According to TPSS, Mg₆LaTi intermetallic (#123) (remark: not the ground state) has an average volume per atom of 23.4 Å³ per atom. At the DFT-PBEsol level, potassium lithium platinum oxide (K₂Li₂PtO₄) (#12) ([001] axis strained uniaxially by -0.5%) shows an average volume per atom of 11.9 Å³ per atom. At the rVV10 level, Mo₂S₂SeTe (#8) (+2% equibiaxial strain in (100)) shows an average volume per atom of 21.5 Å³ per atom. At the MACE-MPA-0 (machine-learned potential) level, tungsten(III) chloride (#167) shows an average volume per atom of 22.6 Å³ per atom. According to DFT-PBEsol, Ge₂SiSn (#25) (at p = 3 GPa) has an average volume per atom of 23.8 Å³ per atom. At the vdW-DF-C09 level, barium iridium hydride (Ba₂IrH₅) (#107) shows an average volume per atom of 15.7 Å³ per atom. According to DFT-PBEsol, VMnGa intermetallic (#107) ([001] axis strained uniaxially by -1.5%) has an average volume per atom of 12.2 Å³ per atom. At the SCAN level, Li2TlI3 (P-4m2) (at 3 GPa) shows an average volume per atom of 30.4 Å³ per atom. According to PET-MAD-S 1.6 (machine-learned potential), NiSn intermetallic (#194) has an average volume per atom of 17.0 Å³ per atom. As measured, it has a volume of 18.18 Å³/atom (diffraction). According to OFR2, ScAuAg intermetallic (#107) ([110] axis strained uniaxially by -1%) has an average volume per atom of 17.9 Å³ per atom. According to vdW-DF2, barium lead bromide (BaPbBr₄) (#2) has an average volume per atom of 41.4 Å³ per atom. At the DFT-r2SCAN level, beryllium cadmium mercury sulfide (Be₂CdHgS₄) (#82) shows an average volume per atom of 19.1 Å³ per atom. At the DFT-HSE06 level, AuBiS2 (R-3m) shows an average volume per atom of 28.7 Å³ per atom. At the PET-OMat-S+D3(BJ) (machine-learned potential) level, LiAgC2 (P-6m2) shows an average volume per atom of 15.8 Å³ per atom. At the DFT-PBEsol level, lead metasilicate (#221) shows an average volume per atom of 10.2 Å³ per atom. Experimentally, PbSiO3 (P2/c) has a volume of 14.79 Å³/atom (diffraction). At the DFT-HSE06 level, CaO₈P₂Sn (#12) shows an average volume per atom of 12.8 Å³ per atom. According to DFT-r2SCAN, Na₂LiBi intermetallic (#194) has an average volume per atom of 27.1 Å³ per atom. At the MACE-MPA-0 (machine-learned potential) level, Gd₆O₁₂Te (#148) shows an average volume per atom of 14.5 Å³ per atom. At the DFT-PBEsol level, NbMo₃Al₄ intermetallic (#6) shows an average volume per atom of 15.3 Å³ per atom. At the DFT-PBEsol level, lithium bismuth antimonide (Li₁₂Bi₃Sb) (#221) shows an average volume per atom of 18.0 Å³ per atom. According to DFT-PBEsol, Ga3PAs2 (I-4m2) (+1.2% biaxial strain in the (001) plane) has an average volume per atom of 22.1 Å³ per atom. At the DFT-r2SCAN level, RbLaIn2Cl6 (R3) (+0.8% biaxial strain in the (10-10) plane) shows an average volume per atom of 36.1 Å³ per atom. According to SevenNet-0 (machine-learned potential), potassium hexafluoroiridate(V) (#166) has an average volume per atom of 16.1 Å³ per atom. According to SevenNet-l3i5 (machine-learned potential), MnHgSeTe (Cm) (remark: doubtful) has an average volume per atom of 31.2 Å³ per atom. At the rSCAN level, tantalum niobium tungsten silicide (TaNbWSi₆) (#42) shows an average volume per atom of 14.2 Å³ per atom. According to r2SCAN+rVV10, BrIPb (#12) has an average volume per atom of 39.0 Å³ per atom. At the DFT-r2SCAN level, hafnium zirconium vanadium silicide (HfZrV₂Si₂) (#107) shows an average volume per atom of 16.1 Å³ per atom. At the TM level, BaTiAs2 (P63/mmc) (+3.6% biaxial strain in the (0001) plane) shows an average volume per atom of 24.9 Å³ per atom. According to DFT-r2SCAN, Mg₅Ni intermetallic (#123) has an average volume per atom of 19.3 Å³ per atom. According to r2SCAN+D3(BJ), S₄Se₂Ti₃ (#12) has an average volume per atom of 20.1 Å³ per atom. According to DFT-r2SCAN, gold tin antimonide (Au₄SnSb) (#123) has an average volume per atom of 20.4 Å³ per atom. At the DFT-HSE06 level, chalcopyrite magnesium silicon arsenide (+1.5% equibiaxial strain in (001)) shows an average volume per atom of 23.6 Å³ per atom.